DFT results

crystal & space group & case & method & result & expt. \\
\hline
C15 TaV2 & Fd-3m & +3% biaxial strain in the (001) plane & r2SCAN & volume per atom 15.2 A^3/atom & unstrained TaV2 (Fd-3m): volume = 15.29 Å³/atom (diffraction) \\
cubic BAs & - & +3% (001) biaxial strain & GW (G0W0 from PBE) & computed direct band gap 3.583 eV & unstrained BAs (F-43m): smallest direct gap = 4.12 eV (298 K, ellipsometry) \\
NaIn & Fd-3m & +1.2% biaxial strain in the (001) plane & r2SCAN & electron-phonon resistivity at 300 K 26.9 μΩ-cm & - \\
CdTe & - & uniaxial [111] strain of -1% & revPBE+D3(BJ) & hole effective mass (harmonic mean over directions) 0.175 m_e & unstrained CdTe (F-43m): hole mass = 0.72 m_e \\